Calculated properties

[r²SCAN] hcp Hf (P63/mmc), +1.5% biaxial strain in the (10-10) plane, other dimensions held: near-Fermi-level density of states (DOS, window half-width ≈ 0.2 eV) = 0.678 states/eV per atom, average Fermi velocity = 4.535 10⁵ m/s, E_strain = 7.853 meV per atom, average in-plane normal stress (+ tensile, − compressive) = 3.693 GPa
[HSE06@PBE] tantala (#59), +1.5% [010] uniaxial strain (remark: doubtful: the cell may not be fully relaxed): calculated minimum direct band gap = 4.547 eV [experiment: unstrained Ta2O5 (Amm2): band gap = 4.0 eV (powder, diffuse reflectance)]
[RPBE] Mg3Hg3S4Se2 (Cm): calculated bandgap energy = 0.56 eV
[PET-MAD-S 1.6 (machine-learned potential)] stannite Cu2HgSiTe4: volume per atom = 28.1 A^3/atom
[LDA] Hg3S2Te (#139): elastic modulus C33 = 140.1 GPa, elastic modulus C44 = 20.08 GPa, ν (Hill average) = 0.355, longitudinal wave speed cL in a polycrystal = 3.326 km/s, shear sound speed (polycrystalline) = 1.575 km/s, Debye temperature derived from elastic moduli = 187.9 K
[BLYP] Co2NiGaN (#123): volume per atom = 11.2 A^3/atom
[GGA-PBE] ZrHfSi2 (#26): volume per atom = 17.4 A^3/atom
[GGA-PBE] barium iron tantalate (#225) (remark: doubtful: the gap is so narrow that the bands may be inverted): direction-averaged hole mass mh (harmonic mean) = 0.704 m₀
[SevenNet-l3i5+D3(BJ) (machine-learned potential)] GaAl2B3N6 (#8): lowest zone-center optical phonon frequency (negative if imaginary) = 102.7 cm^-1
[HSE06@PBE] KTlI2 (#123): calculated minimum direct band gap = 3.657 eV
[AM05] Hg4Sb (#166), 4.5 GPa: near-Fermi-level density of states (DOS, window half-width ≈ 0.2 eV) = 0.360 states/eV per atom
[PBE+D3(BJ)] Hf2ZrS5Se (#156): me* = 0.62 m₀
[GGA-PBE] Pt3TeSSe4 (#8) (remark: doubtful: it includes the strain energy of another functional's geometry): E_f = -0.33 eV per atom
[PET-MAD-S 1.6 (machine-learned potential)] wurtzite magnesium telluride (#186), (10-10) in-plane biaxial strain of +1.5%: E_strain = 2.606 meV per atom, average in-plane normal stress (+ tensile, − compressive) = 0.788 GPa
[MACE-MPA-0 (machine-learned potential)] In3GaAl3P7 (R3m): volume per atom = 23.2 A^3/atom
[optB88-vdW] Cu2NI (#115): near-Fermi-level density of states (DOS, window half-width ≈ 0.2 eV) = 0.709 states/eV per atom, average Fermi velocity = 3.065 10⁵ m/s